rhombohedral PrAlO₃ [R-3c] was studied in revPBE (remark: of the electrons alone, at long wavelengths), where its refractive index equals 2.15 and its birefringence equals 0.0279. scheelite-type BaMoO4 [I41/a] was studied in DFT-HSE06 (remark: of the electrons alone, at long wavelengths), where its refractive index equals 1.79 and its birefringence equals 0.00910. In the lab, BaO (Fm-3m) shows a refractive index of 1.98 (rock-salt, at 589 nm). NaCl-type BaO was studied in PBE+D3 (remark: of the electrons alone, at long wavelengths), where its refractive index equals 2.05 and its birefringence equals 0.000. Experiment gives LaNbO4 (C2/c) a refractive index of 2.187 (fergusonite, single crystal, greatest principal value). fergusonite LaNbO₄ [C2/c] was studied in HSEsol (remark: of the electrons alone, at long wavelengths), where its refractive index equals 2.07 and its birefringence equals 0.100. In experiments on LiIO3 (P63), the refractive index is 1.86 (single crystal) and the size of the birefringence is 0.1406 (α, single crystal, at 1060 nm). hexagonal LiIO₃ [P6₃] (structure from r2SCAN relaxation) was studied in DFT-PBEsol (remark: on the structure from r²SCAN, of the electrons alone, at long wavelengths), where its refractive index equals 1.92 and its birefringence equals 0.136. Experimentally, LiH (Fm-3m) has a refractive index of 1.9847 (at 589.2 nm, 298 K, prism refraction). Within DFT-r2SCAN, rock salt LiH (r2SCAN-D4 optimized structure) (remark: of the electrons alone, at long wavelengths) is found to have a refractive index of 1.98 and a birefringence of 0.000. Experiment gives MgCO3 (R-3c) a refractive index of 1.65 (magnesite, at 589 nm, mean of the principal indices) and a size of the birefringence of 0.191 (magnesite, at 589 nm). Within PBE0, magnesite (MgCO3) [R-3c] (remark: of the electrons alone, at long wavelengths) is found to have a refractive index of 1.61 and a birefringence of 0.170. Within r2SCAN0, orthorhombic CsPbBr3 [Pnma] (remark: of the electrons alone, at long wavelengths) is found to have a refractive index of 1.94 and a birefringence of 0.0323. Ba2ZnWO6 [Fm-3m] was studied in HSE06+D3 (remark: of the electrons alone, at long wavelengths), where its refractive index equals 2.07 and its birefringence equals 0.000. In the lab, RbI (Fm-3m) shows a refractive index of 1.647 (single crystal, at 589 nm, 298 K). rock-salt RbI [Fm-3m] was studied in r2SCAN+D3 (remark: of the electrons alone, at long wavelengths), where its refractive index equals 1.64 and its birefringence equals 0.000. In experiments on CaCO3 (Pnma), the refractive index is 1.633 (aragonite, single crystal, at 589 nm, mean of principal indices) and the size of the birefringence is 0.156 (aragonite, at 589 nm). Within DFT-PBEsol, aragonite CaCO3 [Pnma] (remark: of the electrons alone, at long wavelengths) is found to have a refractive index of 1.72 and a birefringence of 0.176. Experiment gives TbPO4 (I41/amd) a refractive index of 1.866 (at 589 nm, along c). Within r2SCANh, zircon-type TbPO₄ (remark: of the electrons alone, at long wavelengths) is found to have a refractive index of 1.75 and a birefringence of 0.0957. Measurements on K2CrO4 (Pnma) find a refractive index of 1.722 (tarapacaite, α, orthorhombic, single crystal, at 589 nm). tarapacaite (K₂CrO₄) (cell and ions relaxed in r2SCAN+rVV10) was studied in DFT-r2SCAN (remark: of the electrons alone, at long wavelengths), where its refractive index equals 1.66 and its birefringence equals 0.0173. As measured, SnO2 (P42/mnm) has a refractive index of 2 (rutile, approximate) and a size of the birefringence of 0.096 (cassiterite (tetragonal)). Within PBE+D3, rutile SnO₂ (remark: of the electrons alone, at long wavelengths) is found to have a refractive index of 2.17 and a birefringence of 0.0697. Within PBE+D3, Ag6Mo10O33 [P-1] (remark: of the electrons alone, at long wavelengths) is found to have a refractive index of 2.33 and a birefringence of 0.222. As measured, BaS (Fm-3m) has a refractive index of 2.155 (B1, rock salt, at 589 nm). rock-salt BaS [Fm-3m] (on the r2SCAN+rVV10 structure) was studied in r2SCAN with spin-orbit coupling, by independent particles and with the shift to HSE06's gap, at 589 nm, where its refractive index equals 2.19 and its birefringence equals 0.000. As measured, CaO (Fm-3m) has a refractive index of 1.84 (lime, cubic, at 589 nm). Within r2SCAN+D3, CaO (remark: of the electrons alone, at long wavelengths) is found to have a refractive index of 1.88 and a birefringence of 0.000. When CdCr2Se4 (Fd-3m) is measured, the refractive index is 3.02 (spinel, 298 K). CdCr₂Se₄ spinel was studied in DFT-PBE (remark: of the electrons alone, at long wavelengths), where its refractive index equals 3.55 and its birefringence equals 0.000. CdCl2-type NiI₂ was studied in revPBE (remark: it relaxed far from the starting structure; of the electrons alone, at long wavelengths), where its refractive index equals 2.28 and its birefringence equals 1.06. Measurements on BaZnF4 (Cmc21) find a refractive index of 1.507 (at 1060 nm, middle principal value). Within PBE+D3, orthorhombic BaZnF₄ [Cmc2₁] (remark: of the electrons alone, at long wavelengths) is found to have a refractive index of 1.58 and a birefringence of 0.0385. Experiment gives EuS (Fm-3m) a refractive index of 2.42 (cubic, at 4f-5d absorption edge). rock salt EuS [Fm-3m] was studied in HSEsol (remark: of the electrons alone, at long wavelengths), where its refractive index equals 2.67 and its birefringence equals 0.000. monoclinic BaTi₅O₁₁ [P2₁/c] was studied in revPBE (remark: of the electrons alone, at long wavelengths), where its refractive index equals 2.40 and its birefringence equals 0.0605. Within PBEsol+U, double perovskite Ba₂CoWO₆ (remark: of the electrons alone, at long wavelengths, on the crystal relaxed again in that) is found to have a refractive index of 2.28. Measurements on KBr (Fm-3m) find a refractive index of 1.52 (at 10000 nm). rock salt KBr (cell and ions relaxed in r2SCAN+rVV10) was studied in r2SCAN+rVV10 with independent particles and G0W0's gap, at 589 nm, where its refractive index equals 1.55 and its birefringence equals 0.000. inverse spinel CuFe2O4 [Imma] (on the r2SCAN+U structure) was studied in PBEsol+U (remark: on the structure from r²SCAN+U, of the electrons alone, at long wavelengths), where its refractive index equals 2.74 and its birefringence equals 0.256. orthorhombic BaTm₂ZnO₅ [Pnma] was studied in HSEsol (remark: of the electrons alone, at long wavelengths), where its refractive index equals 2.00 and its birefringence equals 0.0125. As measured, CsI (Pm-3m) has a refractive index of 1.8 (298 K, unactivated). CsCl-type CsI (cell and ions relaxed in r2SCAN+rVV10) was studied in r2SCAN with spin-orbit coupling, by independent particles and with the shift to HSE06's gap, at long wavelengths, where its refractive index equals 1.84 and its birefringence equals 0.000. When Sb2Te3 (R-3m) is measured, the refractive index is 9 (trigonal). Within DFT-r2SCAN, rhombohedral Sb₂Te₃ [R-3m] (r2SCAN-D4 optimized structure) (remark: of the electrons alone, at long wavelengths) is found to have a refractive index of 6.00 and a birefringence of 1.69. Measurements on ScF3 (Pm-3m) find a refractive index of 1.401 (at 589 nm, only one index listed). Within DFT-PBEsol, cubic ScF₃ (structure from r2SCAN relaxation) (remark: on the structure from r²SCAN, of the electrons alone, at long wavelengths) is found to have a refractive index of 1.50 and a birefringence of 0.000. Within DFT-HSE06, orthorhombic ErFeO₃ [Pnma] (remark: of the electrons alone, at long wavelengths) is found to have a refractive index of 2.22 and a birefringence of 0.0550. tetragonal Li₂TiGeO₅ [P4/nmm] (r2SCAN-D4 optimized structure) was studied in DFT-r2SCAN (remark: of the electrons alone, at long wavelengths), where its refractive index equals 1.87 and its birefringence equals 0.0789. When BaSO4 (Pnma) is measured, the refractive index is 1.637 (barite, single crystal, at 589 nm) and the size of the birefringence is 0.012 (barite, at 589 nm, approximate value). Within PBE0, BaSO4 [Pnma] (remark: of the electrons alone, at long wavelengths) is found to have a refractive index of 1.62 and a birefringence of 0.0131.